DFT results

A Cu dopant on an Ag site in MgAg2SiSe4 [I-42m] (10% Cu) was studied in HSE06, where its calculated widest gap near the Fermi level equals 1.830 eV and its calculated gap between filled and empty levels equals 1.830 eV.

A Br dopant on a Te site in ordered CdS0.8Te0.2 [I-4m2] (1 in 5) was studied in optB86b-vdW, where its calculated widest gap near the Fermi level equals 0.628 eV and its calculated gap between filled and empty levels equals 0.000 eV. As measured, CdS0.8Te0.2 (alloy, wurtzite, P63mc) has an optical gap of 2.0 eV (film, direct allowed transition, optical transmission).

Within Hartree-Fock, a neutral Mg-site vacancy in MgB2S4 [I4/m] (56-atom cell) (remark: doubtful) is found to have a calculated widest gap near the Fermi level of 6.538 eV and a calculated gap between filled and empty levels of 6.538 eV.

Within HSE06, an O dopant on a N site (site 3 of 4) in Ga3N2P [Cm] (1 in 12) is found to have a calculated widest gap near the Fermi level of 0.612 eV and a calculated gap between filled and empty levels of 0.000 eV.

A S dopant on an O site (2-fold site) in In6TeO12 [R-3] (8.33% S) was studied in DD-RSH-CAM, where its calculated widest gap near the Fermi level equals 2.827 eV and its calculated gap between filled and empty levels equals 2.827 eV.

A Nb dopant on a Mn site in MnCl2Br2 [P-1] (1 in 6) was studied in GW (G0W0 from r²SCAN), where its calculated widest gap near the Fermi level equals 1.644 eV and its calculated gap between filled and empty levels equals 1.644 eV.

Within vdW-DF-cx, a Cl dopant on an O site in R-phase BiFeO3 (1 in 18) is found to have a calculated widest gap near the Fermi level of 0.792 eV and a calculated gap between filled and empty levels of 0.000 eV.

A N dopant on an O site (site 5 of 6) in CdZn5O6 [Cm] (16.7% N) was studied in TASK, where its calculated widest gap near the Fermi level equals 0.991 eV and its calculated gap between filled and empty levels equals 0.000 eV.

A Na dopant on a Bi site in skippenite (Bi2Se2Te) (1 in 14) was studied in DD-RSH-CAM (remark: doubtful: the k-mesh, or the interpolation on it, may be too coarse), where its calculated widest gap near the Fermi level equals 1.089 eV. Experimentally, undoped Bi2Se2Te (alloy, R-3m) has a band gap of 0.25 eV (ARPES at 10-80 K).

A neutral Se interstitial in Zn6S5Se [C2] (36-atom cell) was studied in HSE06, where its calculated widest gap near the Fermi level equals 2.571 eV and its calculated gap between filled and empty levels equals 2.571 eV.

Within DD-RSH-CAM, a neutral O-site vacancy in MnPd2O6 [P-31m] (27-atom cell) is found to have a calculated widest gap near the Fermi level of 1.109 eV, a calculated gap between filled and empty levels of 1.109 eV, a net spin moment of the cell of 9 μB and a largest spin moment on one atom of 3.205 μB.

A Ge dopant on an As site in ZnSiPAs [I212121] (1 in 8) was studied in PBEsol, where its calculated widest gap near the Fermi level equals 0.714 eV and its calculated gap between filled and empty levels equals 0.000 eV.

Within LDA, a Zn dopant on a Ga site (site 2 of 2) in ordered Ga0.5Al0.5Sb [R3m] (1 in 8) is found to have a calculated widest gap near the Fermi level of 0.275 eV and a calculated gap between filled and empty levels of 0.000 eV.

A neutral I interstitial in Cs2ThBr5I [I4mm] (36-atom cell) was studied in PBEsol, where its calculated widest gap near the Fermi level equals 2.864 eV and its calculated gap between filled and empty levels equals 0.321 eV.

SrHOI [P63mc] was studied in HSE06, where its calculated widest gap near the Fermi level equals 4.598 eV and its calculated gap between filled and empty levels equals 4.598 eV.

Sb2Se2Te [R3m] was studied in HSE06, where its calculated widest gap near the Fermi level equals 0.615 eV and its calculated gap between filled and empty levels equals 0.615 eV.

Within LDA, a Cl dopant on an O site (site 2 of 3) in yavapaiite-type BaZrP2O8 (1 in 32) is found to have a calculated widest gap near the Fermi level of 4.033 eV and a calculated gap between filled and empty levels of 0.000 eV.

Within HSE06, ordered SnS0.5Te0.5 [Pmc21] is found to have a calculated widest gap near the Fermi level of 0.554 eV and a calculated gap between filled and empty levels of 0.554 eV.

HgZn3S3Te [Cm] was studied in DD-r²SCANH, where its calculated widest gap near the Fermi level equals 1.204 eV and its calculated gap between filled and empty levels equals 1.204 eV.

A neutral Te-site vacancy (site 2 of 5) in CdZn5SeTe5 [Cm] (36-atom cell) was studied in r2SCAN, where its calculated widest gap near the Fermi level equals 1.306 eV and its calculated gap between filled and empty levels equals 1.306 eV.

A P dopant on an O site (next to 3 Zr) in PbZrO3 [P21/c] (1 in 24) was studied in r2SCAN, where its calculated widest gap near the Fermi level equals 1.478 eV and its calculated gap between filled and empty levels equals 0.812 eV.

A Te dopant on a Ca site in CaGeO3 perovskite [Pnma] (1 in 8) was studied in PBEsol, where its calculated widest gap near the Fermi level equals 1.935 eV and its calculated gap between filled and empty levels equals 0.000 eV.

Neutral Al on the In site (site 7 of 7) in In7AlP6As2 [R3m] (48-atom cell) was studied in PBEsol+D3, where its calculated widest gap near the Fermi level equals 0.430 eV and its calculated gap between filled and empty levels equals 0.430 eV.

Within PBEsol, Cd substituting for Tl (site 1 of 2) in KNaTl2Br4 [P2/m] (1 in 8) is found to have a calculated widest gap near the Fermi level of 1.352 eV and a calculated gap between filled and empty levels of 0.289 eV.

Within mTASK, WMo3Se6Te2 [P-6m2] is found to have a calculated widest gap near the Fermi level of 0.473 eV and a calculated gap between filled and empty levels of 0.473 eV.

CuTiO3 [P-1] was studied in HSE06, where its calculated widest gap near the Fermi level equals 3.447 eV, its calculated gap between filled and empty levels equals 3.447 eV and its largest spin moment on one atom equals 0.757 μB.

Gd6AsO8 [Cm] (close pair) was studied in HSE06, where its calculated widest gap near the Fermi level equals 2.669 eV, its calculated gap between filled and empty levels equals 2.669 eV, its net spin moment of the cell equals 84 μB and its largest spin moment on one atom equals 6.946 μB.

A Ca dopant on a Zr site in baddeleyite (ZrO2) (1 in 8) was studied in HSE06, where its calculated widest gap near the Fermi level equals 3.349 eV, its calculated gap between filled and empty levels equals 1.671 eV, its net spin moment of the cell equals 2 μB and its largest spin moment on one atom equals 0.695 μB. Experimentally, undoped ZrO2 (P21/c) has a band gap of 5.5 eV.

Neutral Se on the S site in KBiSSe [R3m] (28-atom cell) was studied in HSE06, where its calculated widest gap near the Fermi level equals 1.885 eV and its calculated gap between filled and empty levels equals 1.885 eV.

Ca3WO6 [R-3] was studied in PBEsol, where its calculated widest gap near the Fermi level equals 3.411 eV and its calculated gap between filled and empty levels equals 3.411 eV. When Ca3WO6 (P21/c) is measured, the band gap is 3.6 eV (powder, diffuse reflectance).

ordered InSe0.5S0.5 [P2/m] was studied in HSE06+D3(BJ), where its calculated widest gap near the Fermi level equals 1.283 eV and its calculated gap between filled and empty levels equals 1.283 eV.

Within HSE06, a neutral S-site vacancy (5-fold site) in K2CaSn2S4 [C2/m] (27-atom cell) is found to have a calculated widest gap near the Fermi level of 1.594 eV and a calculated gap between filled and empty levels of 1.594 eV.